MoP [P-6m2], (11-20) surface, 14.6 Å film
functional: DFT-PBE
average nearest-neighbor distance ⟨dNN⟩: 2.437 angstrom
geometric slab thickness excluding atomic radii: 13.26 angstrom
shortest nearest-neighbor distance: 2.378 angstrom

Sn2CGe [R3m], P_Ge, 25% P-doped
functional: DFT-r2SCAN
electronic DOS in a window of about ±0.4 eV centered on the Fermi energy: 0.185 states/eV per atom

SiO2 [Cc]
functional: Vashishta (force field)
volume: 14.4 Å³/atom
experiment: volume 14.65 Å³/atom (diffraction)

L12 Fe3Ge (111), 6.2 Å thick
functional: DFT-PBE
remark: doubtful: it includes the strain energy of another functional's geometry
specific surface energy: 1.48 J m-2